{"formula": "Li2CrO3", "sg": "P-1, triclinic", "xc": "r2SCAN+U", "atomic volume [Å3/atom]": 9.7}
{"formula": "Co2AlGeSi", "sg": "P3m1, trigonal", "xc": "r²SCAN", "atomic volume [Å3/atom]": 12.6}
{"formula": "TlBaLaI6", "sg": "P312, trigonal", "xc": "r²SCAN", "atomic volume [Å3/atom]": 59.8}
{"formula": "Cs3NiO2(O2)2", "sg": "P-1, triclinic", "xc": "r2SCAN+U", "atomic volume [Å3/atom]": 23.0}
{"formula": "HgPt(CN)2", "sg": "Aem2, orthorhombic", "xc": "r2SCAN+rVV10", "atomic volume [Å3/atom]": 19.5}
{"formula": "LaMn2Ge2", "sg": "I4/mmm", "xc": "r²SCAN", "atomic volume [Å3/atom]": 19.8}
{"formula": "SrHgO2", "sg": "R-3m, rhombohedral", "xc": "r2SCANh", "atomic volume [Å3/atom]": 20.1, "measured": "SrHgO2 (P3221): volume 20.14 Å³/atom (diffraction)"}
{"formula": "LiYb2Cl6", "sg": "P-31m, trigonal", "xc": "r²SCAN", "atomic volume [Å3/atom]": 25.5}